First-principles data

According to DFT (r2SCAN), Cu2BaGeO4 [P-3m1] has an average DOS within approximately ±0.2 eV of the Fermi level of 0.608 states/eV per atom, a spin polarization P close to the Fermi level of -71.52 % and a maximum local spin moment of 0.160 μ_B. According to DFT (PBEsol), CoPd [Pmmn] has an average DOS within approximately ±0.2 eV of the Fermi level of 1.110 states/eV per atom, a spin polarization P close to the Fermi level of -75.67 % and a maximum local spin moment of 1.839 μ_B. Measurements on CoPd (alloy, Fm-3m) find an ordered moment of 2 μB (for Co, neutron diffuse scattering). At the DFT-LDA level, iron difluoride (FeF2) [P42/mnm, tetragonal] (-2% uniaxial strain along [110]) (remark: not the ground state) shows an average DOS within approximately ±0.2 eV of the Fermi level of 0.693 states/eV per atom, a spin polarization P close to the Fermi level of -100 % and a maximum local spin moment of 3.799 μ_B. In experiments on unstrained FeF2 (P42/mnm), the ordered moment is 4 μB (for Fe, 23 K). According to DFT (PBE), CrNbCN [R3m] has an average DOS within approximately ±0.2 eV of the Fermi level of 0.306 states/eV per atom, an average Fermi velocity of 3.994 10⁵ m/s, a spin polarization P close to the Fermi level of -26.40 %, a maximum local spin moment of 2.097 μ_B, a ħω_p (directional average) of 4.227 eV and a free-carrier plasma energy in the ab plane of 4.680 eV. According to DFT (PBEsol), Ru5Nb3HfTi [Pm, monoclinic] has an average DOS within approximately ±0.2 eV of the Fermi level of 0.687 states/eV per atom. At the DFT (r2SCAN) level, Pt2GeSi [P21/m, monoclinic] (-0.5% biaxial strain in the (001) plane) shows an average DOS within approximately ±0.2 eV of the Fermi level of 0.226 states/eV per atom. According to DFT (PBEsol), BiSrNO2 [I4/mcm, tetragonal] (at 5 GPa) (remark: doubtful) has an average DOS within approximately ±0.2 eV of the Fermi level of 0.321 states/eV per atom. At the DFT-LDA level, Nb2TaHfN4 [P2/m, monoclinic] (at 5 GPa) shows an average DOS within approximately ±0.2 eV of the Fermi level of 0.368 states/eV per atom. At the DFT (PBEsol) level, Pt2Si3 [P63/mmc] (+0.8% biaxial strain in the (0001) plane) shows an average DOS within approximately ±0.2 eV of the Fermi level of 0.311 states/eV per atom. At the r2SCAN+SOC level, Ca2OsLiO6 [Fm-3m, cubic] (at 3 GPa) shows an average DOS within approximately ±0.2 eV of the Fermi level of 0.425 states/eV per atom. At the DFT-LDA level, NiPd [R-3m] shows an average DOS within approximately ±0.2 eV of the Fermi level of 1.630 states/eV per atom, an average Fermi velocity of 2.923 10⁵ m/s and a maximum local spin moment of 0.769 μ_B. According to DFT (PBEsol), Mg4CuAs3 [P-6m2, hexagonal] (at 2 GPa) has an average DOS within approximately ±0.2 eV of the Fermi level of 0.185 states/eV per atom. According to WC, AlCoRuTa [P4mm, tetragonal] has an average DOS within approximately ±0.2 eV of the Fermi level of 0.571 states/eV per atom and an average Fermi velocity of 3.270 10⁵ m/s. According to PW91, Cu6Ir3Pt [P-6m2] (+1.2% biaxial strain in the (0001) plane) has an average DOS within approximately ±0.2 eV of the Fermi level of 0.958 states/eV per atom. According to DFT (r2SCAN), Pb2SnGe [P-4m2] (-3% uniaxial strain along [110]) has an average DOS within approximately ±0.2 eV of the Fermi level of 0.170 states/eV per atom, an average Fermi velocity of 6.699 10⁵ m/s, a strain energy of 2.680 meV/atom and a uniaxial tensile stress (negative in compression) of -0.858 GPa. At the DFT (PBEsol) level, Sn2Cu2AuNi3 [Pm, monoclinic] shows an average DOS within approximately ±0.2 eV of the Fermi level of 0.523 states/eV per atom. According to vdW-DF-cx, theta-tantalum(III) nitride [P-6m2, hexagonal] has an average DOS within approximately ±0.2 eV of the Fermi level of 0.035 states/eV per atom. At the r2SCAN+rVV10 level, RhRu [P3m1, trigonal] (on the lattice of RuCo) shows an average DOS within approximately ±0.2 eV of the Fermi level of 0.840 states/eV per atom. At the DFT (r2SCAN) level, AlAgCaLi [F-43m, cubic] shows an average DOS within approximately ±0.2 eV of the Fermi level of 0.514 states/eV per atom and an average Fermi velocity of 5.076 10⁵ m/s. At the rSCAN level, AlPtMo3Nb3 [Pmm2, orthorhombic] (-2% uniaxial strain along [100]) shows an average DOS within approximately ±0.2 eV of the Fermi level of 1.085 states/eV per atom. According to DFT-LDA, NiPd3 [Pm-3m] has an average DOS within approximately ±0.2 eV of the Fermi level of 1.920 states/eV per atom, an average Fermi velocity of 2.494 10⁵ m/s, a spin polarization P close to the Fermi level of -51.80 % and a maximum local spin moment of 0.779 μ_B. According to DFT (PBEsol), Al5Ni3 [P4/mmm, tetragonal] (-1% biaxial strain in the (001) plane) (remark: doubtful: the k-mesh, or the interpolation on it, may be too coarse) has an average DOS within approximately ±0.2 eV of the Fermi level of 0.281 states/eV per atom. At the DFT (r2SCAN) level, AgMn [Pm-3m, cubic] (remark: not the ground state) shows an average DOS within approximately ±0.2 eV of the Fermi level of 0.453 states/eV per atom, an average Fermi velocity of 8.475 10⁵ m/s, a spin polarization P close to the Fermi level of -35.38 % and a maximum local spin moment of 4.219 μ_B. At the DFT (PBE) level, CrB-type GaNd (-1% biaxial strain in the (010) plane) shows an average DOS within approximately ±0.2 eV of the Fermi level of 2.440 states/eV per atom, an average Fermi velocity of 1.183 10⁵ m/s, a spin polarization P close to the Fermi level of 53.00 %, a maximum local spin moment of 3.167 μ_B, a strain energy of 1.489 meV/atom and a direction-averaged in-plane stress σip (positive for tension) of -0.816 GPa.